Computed values

compound	symmetry	case	experiment	method	remark	result
HAlSe2	Pnma	-	-	GGA-PBEsol	-	calculated VBM–CBM gap 2.05 eV
MgZnSe2	P3m1	-1% uniaxial strain along [1-100]	-	GGA-PBE	-	lattice parameter a 4.120 Å; unit cell dimension c 6.800 Å; ρ 4.084 g/cm³; average nearest-neighbor distance 2.508 Å; shortest bond length from Se to its first coordination sphere 2.485 Å; longest Se bond length in the first coordination shell 2.607 Å
LaCl3	-	sheet	-	PW91	-	CBM depth below vacuum 3.66 eV
Cu6Hg3As4S12	R3	-	-	MACE-MPA-0+D3(BJ) (machine-learned potential)	without LO-TO splitting	highest phonon wavenumber at q = 0 (without LO–TO splitting) 355 cm^-1
hexagonal RbAlSiO4	P63	-	-	SevenNet-l3i5 (machine-learned potential)	-	mean atomic volume 15.7 Å3/atom
hexagonal Co6PtNi	P-6m2	+2% uniaxial strain along [11-20], other dimensions held	-	BLYP	-	calculated VBM–CBM gap 0.00 eV
monoclinic Sn2OF5	C2/m	-	-	DFT-LDA	doubtful	hole conductivity effective mass (directional harmonic mean) 2.117 m_e
MgHgSe2	P-4m2	-	-	CHGNet 0.3.0 (machine-learned potential)	-	stiffness matrix element C44 6.30 GPa; Hill-averaged Poisson ratio 0.432; speed of sound (longitudinal, polycrystalline) 2.996 km s⁻¹; shear sound speed (polycrystalline) 1.037 km s⁻¹; Debye temperature (elastic) 114.3 K
tetragonal Sr2HfPbO6	P4/m	-	-	MACE-MPA-0+D3(BJ) (machine-learned potential)	-	lowest q = 0 optical phonon frequency ν_opt (minus sign if imaginary) -38.38 cm^-1
rutile titanium dioxide	P42/mnm	-3% biaxial strain in the (110) plane	-	DFT-LDA	-	total energy per atom referenced to zero strain 41.43 meV/atom; mean in-plane normal stress in the tension-positive convention -22.80 GPa
L12 AuAg3	Pm-3m	-	-	AM05	-	Fermi velocity averaged over the Fermi surface 10.77 10⁵ m/s
YSc4InN6	Amm2	+2.4% biaxial strain in the (001) plane	-	r2SCAN meta-GGA	-	longest In bond length in the first coordination shell 2.365 Å; perpendicular strain ε⊥ along the (001) normal -2.862 %
ZrO2	Pca21	-1.5% biaxial strain in the (001) plane	unstrained ZrO2 (monoclinic, P21/c): smallest direct gap = 5.3 eV (electron energy loss spectroscopy)	DFT-LDA	-	calculated min. direct gap 3.841 eV
cubic NiPtAgAl	F-43m	-	-	GGA-PBEsol	-	lowest q = 0 optical phonon frequency ν_opt (minus sign if imaginary) 129.4 cm^-1
rhombohedral LaSc2BiO6	R3	-	-	GGA-PBEsol	-	calculated VBM–CBM gap 2.98 eV
HfTiV2O8	P2	at 4.5 GPa	-	GGA-PBEsol	-	longest V bond length in the first coordination shell 1.958 Å; volumetric strain -2.343 %
zincblende scandium nitride	-	-	ScN (rock-salt, Fm-3m): smallest direct gap = 2.1 eV	BLYP	-	calculated min. direct gap 2.502 eV
ScYAl2O6	P4/mmm	-	-	MACE-MPA-0 (machine-learned potential)	-	polycrystalline shear modulus in the Voigt-Reuss-Hill approximation 116.1 GPa; modulus of elasticity (Hill average) 292.5 GPa; stiffness matrix element C11 367.2 GPa; stiffness matrix element C12 120.5 GPa; stiffness matrix element C13 116.5 GPa; stiffness matrix element C33 382.2 GPa
cubic ZnMn2Se4	Fd-3m	+2.4% biaxial strain in the (001) plane	-	MACE-MPA-0 (machine-learned potential)	-	mean atomic volume 22.1 Å3/atom
Sr2FeBiO6	Fm-3m	-	-	RPBE	not the ground state; doubtful	D(E) averaged from about 0.2 eV below to about 0.2 eV above EF 0.132 states/eV per atom; spin polarisation near the Fermi level -70.45 %
trigonal Zn3SSeTe	P3m1	-	-	DFT-LDA	-	mean atomic volume 22.9 Å3/atom
trigonal ZrPCl	P3m1	+1.2% biaxial strain in the (0001) plane	-	PET-OMAD-S+D3(BJ) (machine-learned potential)	without LO-TO splitting	highest phonon wavenumber at q = 0 (without LO–TO splitting) 346 cm^-1
trigonal HgZn2S3	P3m1	-0.5% biaxial strain in the (0001) plane	-	DFT-LDA	-	CBM effective mass 0.09 m_e
6H-ZnS	P63mc	-	ZnS (sphalerite, F-43m): electronic permittivity = 5.2	r2SCAN+D3(BJ)-ATM	-	average high-frequency dielectric constant 5.420
zincblende aluminum nitride	-	+1.6% biaxial strain in the (001) plane, other dimensions held	-	GGA-PBE	-	total energy per atom referenced to zero strain 7.088 meV/atom; mean in-plane normal stress in the tension-positive convention 6.445 GPa
rhombohedral Mn3TeO6 (manganese orthotellurate)	R-3	+1% uniaxial strain along [11-20]	unstrained Mn3TeO6 (R-3): volume = 12.11 Å³/atom (293 K, diffraction)	MACE-MPA-0 (machine-learned potential)	-	mean atomic volume 12.8 Å3/atom
tetragonal HfZr3O8	P-42m	-3% biaxial strain in the (110) plane	-	GGA-PBEsol	-	total energy per atom referenced to zero strain 15.88 meV/atom; mean in-plane normal stress in the tension-positive convention -7.310 GPa
trigonal CrVBi2	P-3m1	+1.6% biaxial strain in the (0001) plane	-	GGA-PBEsol	-	lattice parameter a 4.121 Å; unit cell dimension c 5.995 Å; ρ 9.813 g/cm³; average nearest-neighbor distance 2.806 Å; shortest bond length from Bi to its first coordination sphere 2.800 Å; longest Bi bond length in the first coordination shell 2.824 Å
orthorhombic Ti2SiGe3	C222	+1% biaxial strain in the (001) plane	-	GGA-PBEsol	-	mean atomic volume 15.3 Å3/atom
layered perovskite Sr2VO4	-	-	volume = 13.22 Å³/atom (diffraction)	r2SCAN meta-GGA	-	mean atomic volume 13.1 Å3/atom
Ca2ZnO3	Immm	+1.2% biaxial strain in the (001) plane	-	PET-OMat-S (machine-learned potential)	-	mean atomic volume 13.0 Å3/atom
orthorhombic Cs2TaNbO6	Pmm2	-	-	GGA-PBEsol	doubtful	hole conductivity effective mass (directional harmonic mean) 1.612 m_e